When vacancy-ordered double perovskite cesium platinum iodide is calculated with r2SCAN meta-GGA, the a is 11.57 Å, the volumetric mass density is 5.246 g/cc, the average nearest-neighbour interatomic distance is 3.011 Å, the minimum first-shell distance around Cs is 4.094 Å and the d<sub>max</sub> from Cs to its first coordination shell is 4.094 Å. In experiments on it, a = 11.158 Å (diffraction).